Simulation summary

With r2SCAN, we obtain for LuCuSn [P6_3mc, No. 186] a lattice constant a of 4.464 Å, a lattice parameter c of 7.125 Å, a crystallographic density D_x of 9.649 g cm⁻³, an average distance from each atom to its closest neighbor of 2.731 Å, a shortest Sn–X distance (X in the first shell) of 2.675 Å and a first-shell Sn bond distance (max.) of 3.210 Å. Experiment gives it a = 4.464, c = 7.09 Å (powder and single-crystal XRD).
With LDA, we obtain for marcasite-type FeSe2 [Pnnm] (+1.5% uniaxial strain along [001]) (remark: doubtful) a computed band-gap energy of 0.41 eV. Measurements on unstrained FeSe2 (orthorhombic, Pnnm) find a band gap of 1.0 eV.
With PBE, we obtain for Ru3Cu [P-6m2] a density of states within about 0.2 eV of the Fermi energy of 0.723 states/eV per atom and a mean Fermi velocity ⟨v_F⟩ of 5.173 10⁵ m/s.
With MACE-MPA-0 (machine-learned potential), we obtain for α-cobalt [P6_3/mmc, No. 194] (-2% (0001) biaxial strain) a volume of 10.6 A^3/atom. Experimentally, unstrained Co (P63/mmc) has a volume of 11.08 Å³/atom (diffraction).
Calculations on MoWO6 [P4/mmm] (+1% biaxial strain in the (001) plane) with PET-OMat-S (machine-learned potential) yield an E_strained − E_unstrained of 4.961 meV per atom and a half-trace of the in-plane stress tensor (compression negative) of 5.580 GPa.
Calculations on Ta3Nb5P8 [P3m1] with PET-OMat-S (machine-learned potential) yield an incompressibility of 190 GPa.
Calculations on BaCaZr2O6 [P4/mmm, No. 123] with HSE06+D3(BJ) yield a computed smallest direct gap of 5.141 eV.
With GFN1-xTB (tight binding), we obtain for Ge2Si [I-4m2, No. 119] (+2% (110) biaxial strain) (remark: without LO-TO splitting) a maximum zone-center phonon frequency (no LO-TO splitting) of 312 1/cm.
With r2SCAN, we obtain for ordered In0.5Ga0.5Te [I4/mcm, No. 140] (+1.2% (001) biaxial strain) an E_strained − E_unstrained of 1.129 meV per atom and a half-trace of the in-plane stress tensor (compression negative) of 0.524 GPa.
Calculations on Mn2IrCu [C2/m, No. 12] with PBE yield a maximum site-projected spin moment of 2.603 μB.
Calculations on Fe3Sn [P6_3/mmc, No. 194] (spin-paired calculation) with BLYP yield a volume of 13.6 A^3/atom. Experimentally, Fe3Sn (P63/mmc) has a volume of 13.98 Å³/atom (diffraction).
With PBEsol, we obtain for Cd3B2Ge3C2 [P-6m2, No. 187] (at 6 gigapascals) a volume of 14.5 A^3/atom.
Calculations on FeBiAsS [P4/nmm, No. 129] with PBEsol yield a magnetic moment of 0.51 μB/atom.
Calculations on RuCo2NiSi8 [P4/mmm, No. 123] (at 4 gigapascals) with LDA yield a density of states within about 0.4 eV of the Fermi energy of 0.348 states/eV per atom.
Calculations on Al5In3P2As2Sb4 [Cm, No. 8] (-0.8% (010) biaxial strain) with PET-OMAD-S (machine-learned potential) yield an E_strained − E_unstrained of 1.145 meV per atom and a half-trace of the in-plane stress tensor (compression negative) of -0.840 GPa.
With PBE, we obtain for TiNb5C3N3 [Cm, No. 8] (-1.6% (010) biaxial strain) a first-shell Nb bond distance (max.) of 2.268 Å and a perpendicular strain ε_⊥ along the (010) normal of 1.091 %.
With PBE, we obtain for Hf2Ti3N5 [I4/mmm] (+1.2% uniaxial strain along [001]) a density of states within about 0.2 eV of the Fermi energy of 0.394 states/eV per atom, an E_strained − E_unstrained of 2.248 meV per atom and an applied uniaxial stress (σ > 0 for tension) of 5.375 GPa.
With PBEsol, we obtain for ordered Mg0.5Zn0.5O [R-3m, No. 166] (+0.5% strain applied along the [11-20] axis) a wavenumber of the lowest-lying optical phonon at the Brillouin zone centre (negative if imaginary) of 109.5 1/cm, a mean electronic dielectric constant ε_∞ of 4.114 and a long-wavelength index of refraction (isotropic average) of 2.028.
With PBE+U, we obtain for perovskite holmium cobaltite a ΔH_f of -2.67 eV atom⁻¹.
Calculations on InBN2 [P3m1, No. 156] with rev-vdW-DF2 yield a volume of 10.0 A^3/atom.
With PBEsol, we obtain for lanthanum scandate [P2_1/m, No. 11] (remark: doubtful) a hole eff. mass (directional harmonic avg.) of 2.280 m₀.
With LDA, we obtain for CdMnTe2 [I-42d, No. 122] (remark: not the ground state) a maximum site-projected spin moment of 4.663 μB and an energy difference ΔE with respect to the Pmn21 phase of -10.67 meV per atom.
Calculations on PbSnPAs [R3m, No. 160] with LDA yield a volume of 31.0 A^3/atom.
With PBEsol, we obtain for AlBAs2 [P-6m2, No. 187] (remark: doubtful) a density of states within about 0.2 eV of the Fermi energy of 0.055 states/eV per atom.
Calculations on KLaZr2O6 [P4/mmm, No. 123] (at 2.5 gigapascals) with PBE yield a CBM effective mass of 0.57 m₀.
With MACE-MPA-0+D3(BJ) (machine-learned potential), we obtain for SiCO4 [Cmmm, No. 65] (remark: without LO-TO splitting) a maximum zone-center phonon frequency (no LO-TO splitting) of 1038 1/cm.
With PBE, we obtain for B2NP [P-4m2, No. 115] an incompressibility of 221 GPa.
With r2SCAN, we obtain for In2GaAlP4 [P-4m2, No. 115] (+0.5% (001) biaxial strain) a perpendicular strain ε_⊥ along the (001) normal of -0.492 %.
Calculations on ZnAl2GeO6 [P-6m2, No. 187] (at 3 gigapascals) with r2SCAN+D3(BJ) yield a lattice constant a of 3.113 Å, a lattice parameter c of 11.94 Å, a crystallographic density D_x of 4.774 g cm⁻³, an average distance from each atom to its closest neighbor of 1.838 Å, a shortest O–X distance (X in the first shell) of 1.797 Å and a first-shell O bond distance (max.) of 1.892 Å.
Calculations on Rb3Ca2Cl7 [I4/mmm, No. 139] (+2% (110) biaxial strain) with LDA yield a CBM effective mass of 0.43 m₀.
Calculations on MgLa2CrO6 [R-3, No. 148] with PBE yield a magnetic moment of 0.20 μB/atom.
With PBE, we obtain for silicon carbide [P6_3mc, No. 186] (-0.8% (0001) biaxial strain) a computed smallest direct gap of 3.068 eV. Measurements on unstrained SiC (cubic, F-43m) find a smallest direct gap of 6.0 eV (300 K).